DFT results

r2SCAN gives LaY₂Ru₂ in P4/mbm a field gradient Vzz (La) of 12.8 ×10²¹ V/m², a field gradient's asymmetry (La) of 0.00, a quadrupole coupling size (La) of 63.8 MHz, a highest NQR line (La) of 13.7 MHz, a field gradient Vzz (Y) of 2.49 ×10²¹ V/m² and a field gradient's asymmetry (Y) of 0.14. r2SCAN+rVV10 gives BiTiAsO₅ in P-1 a field gradient Vzz (Bi) of -49.3 ×10²¹ V/m², a field gradient's asymmetry (Bi) of 0.54, a quadrupole coupling size (Bi) of 503 MHz, a highest NQR line (Bi) of 81.9 MHz, a field gradient Vzz (Ti) of -5.38 ×10²¹ V/m² and a field gradient's asymmetry (Ti) of 0.24. r2SCAN+rVV10 predicts that Ba₄AlBi₈ in Pmm2 has a volume of 35.5 Å³ per atom. r2SCAN predicts that LaIn₂ in Imma has a bulk modulus of 58 GPa. HSE06 gives Ge(SeO₃)₂ in P2₁/c a theoretical least direct gap of 5.86 eV and a theoretical band gap with spin-orbit coupling of 5.82 eV. In experiments on Ge(SeO3)2 (P21/c), the band gap is 5.27 eV (powder, optical diffuse reflectance). r2SCAN predicts that YAu₂Ge in Cmcm has a states at the Fermi level per eV per atom of its element (Y 4d) of 0.49, a states at the Fermi level per eV per atom of its element (Au 5d) of 0.13, a states at the Fermi level per eV per atom of its element (Ge 4s) of 0.037 and a states at the Fermi level per eV per atom of its element (Ge 4p) of 0.52. r2SCAN predicts that K₂SrOsO₆ in I4/m has an energy above hull of 0.0 meV/atom, a cohesive energy of 4.70 eV/atom, a density of 4.84 g/cm³ and a formation energy with spin-orbit coupling of -1.834 eV/atom. r2SCAN+rVV10 predicts that GaAlP₂S₈ in P222 has a band centre from the valence band top (filled shells, S 3p) of -2.53 eV. r2SCAN predicts that Ag4Se2F in Cmcm has a colour CIELAB (L*) of 53, a colour CIELAB (a*) of 2, a colour CIELAB (b*) of -9 and a colour CIELAB (C*) of 9. r2SCAN predicts that Ag₃Zn₂ in C2/m has a mean interband ε2 from 800 to 2500 nm of 22. r2SCAN predicts that Ba₂Pd₄GeSb₃ in P-4m2 has a quadrupole coupling size (Ge) of 54.5 MHz and a highest NQR line (Ge) of 9.09 MHz. r2SCAN+rVV10 gives C19H16N2O2 in P-1 an electrons per atom (filled shells, C 2p) of 2.8, a band centre from the valence band top (filled shells, C 2p) of -4.69 eV, an electrons per atom (filled shells, H 1s) of 0.7, a band centre from the valence band top (filled shells, H 1s) of -5.40 eV, an electrons per atom (filled shells, O 2p) of 4.4 and a band centre from the valence band top (filled shells, O 2p) of -4.06 eV.